Calculated properties

Within DD-RSH-CAM, BaSr2CaSn2Ti2O12 (space group R3m) is found to have a calculated smallest valence-to-conduction band gap at the same k-point of 5.371 eV.
Within HSE06, Cd2GeSe4 (space group I-42m) is found to have a calculated smallest valence-to-conduction band gap at the same k-point of 2.389 eV and a hole effective mass (harmonic mean over directions) of 0.747 m0.
CdSnGeO5 (space group C2/c) was studied in RS-DDH, where its calculated smallest valence-to-conduction band gap at the same k-point equals 4.037 eV.
barium dititanate (BaTi2O5) (space group Pnma) (biaxially strained by +0.75% in the (100) plane) was studied in B3PW91, where its calculated smallest valence-to-conduction band gap at the same k-point equals 4.924 eV.
Within PBEsol, Cs2Tl3I2Br3 (space group C2/m) is found to have a calculated smallest valence-to-conduction band gap at the same k-point of 2.715 eV.
CH4N2Te (space group P4/nmm) was studied in r²SCAN+D3(BJ), where its calculated smallest valence-to-conduction band gap at the same k-point equals 3.155 eV.
the lithium sodium bismuth selenide LiNaBi2Se4 (space group P2/m) was studied in r²SCAN, where its calculated smallest valence-to-conduction band gap at the same k-point equals 1.505 eV.
Within PBEsol+D3, Cs2Rb2KCuBi2 (space group R-3m) is found to have a calculated smallest valence-to-conduction band gap at the same k-point of 0.341 eV.
Within HSE03, the yttrium indium nitride Y3In2N5 (space group Immm) is found to have a calculated smallest valence-to-conduction band gap at the same k-point of 1.624 eV.
Within LDA, C2H6Cd (space group P2_1/c) (at 6 GPa) is found to have a calculated smallest valence-to-conduction band gap at the same k-point of 3.749 eV.
Within LDA, alpha-PbO2-type tin dioxide (space group Pbcn) is found to have a calculated smallest valence-to-conduction band gap at the same k-point of 1.244 eV. Measurements on SnO2 (Pbcn) find a band gap of 3.74 eV (film, optical transmission).
C10H6B2F4N4 (space group C2/m) (at 4 GPa) was studied in LDA, where its calculated smallest valence-to-conduction band gap at the same k-point equals 3.597 eV.
Within PBE0, the sodium bismuth lead oxide NaBiPb2O6 (space group P4mm) is found to have a calculated smallest valence-to-conduction band gap at the same k-point of 2.785 eV.
Within evGW0@r²SCAN, CsNbI5Cl (space group P1) (using the RbNbI5Cl cell parameters) is found to have a calculated smallest valence-to-conduction band gap at the same k-point of 1.933 eV.
Pb3SeTe2 (space group P-3m1) was studied in evGW0@r²SCAN, where its calculated smallest valence-to-conduction band gap at the same k-point equals 1.076 eV.
Within DD-RSH-CAM, strontium chloride (SrCl2) (space group P6_3/mmc) is found to have a calculated smallest valence-to-conduction band gap at the same k-point of 6.337 eV. Measurements on SrCl2 (Fm-3m) find a band gap of 7.5 eV (Cl K and L2).
orthorhombic BaCu2Se2 (biaxially strained by -1.2% in the (001) plane) was studied in GW (G0W0 from HSE06), where its calculated smallest valence-to-conduction band gap at the same k-point equals 1.629 eV. In experiments on BaCu2Se2 (Pnma), the optical gap is 1.8 eV (roughly, at room temperature, by optical transmission and diffuse reflectance, on a polycrystal).
Within HSE06, SrCu2O2 (space group I41/amd) (+2% biaxial strain in the (100) plane) is found to have a calculated smallest valence-to-conduction band gap at the same k-point of 3.227 eV, a hole effective mass (harmonic mean over directions) of 0.874 m0, a strain energy of 5.627 meV/atom and an average in-plane normal stress (+ tensile, − compressive) of 3.018 GPa. Measurements on unstrained SrCu2O2 (tetragonal, I41/amd) find a band gap of 3.3 eV (direct).
Within HSE06, copper antimony disulfide (CuSbS2) (space group Pnma) (at 3 GPa) is found to have a calculated smallest valence-to-conduction band gap at the same k-point of 1.891 eV and a median photon energy of the optical transitions of 4.557 eV. In the lab, CuSbS2 (Pnma) at ambient pressure shows a smallest direct gap of 1.6 eV (300 K, optical absorption).
Within TASK, the gold gallium selenide AuGaSe2 (space group P4_2/m) is found to have a calculated smallest valence-to-conduction band gap at the same k-point of 3.709 eV.
Within DD-r²SCANH, C8H10INO (space group P-1) is found to have a calculated smallest valence-to-conduction band gap at the same k-point of 4.656 eV.
the potassium thallium barium bromide KTlBa2Br6 (space group R3) was studied in LDA, where its calculated smallest valence-to-conduction band gap at the same k-point equals 4.087 eV.
Within WC, Cd3GeS3Te (space group Amm2) is found to have a calculated smallest valence-to-conduction band gap at the same k-point of 1.323 eV.
Within HSE06, tetragonal cesium lead bromide (ε_[001] = -1%, uniaxial) is found to have a calculated smallest valence-to-conduction band gap at the same k-point of 2.522 eV, a hole effective mass (harmonic mean over directions) of 0.220 m0, a strain energy of 0.548 meV/atom and a uniaxial stress σ (positive in tension) of -0.414 GPa. Experimentally, unstrained CsPbBr3 (Pnma) has a hole mass of 0.24 m_e (single crystal, angle-resolved photoelectron spectroscopy).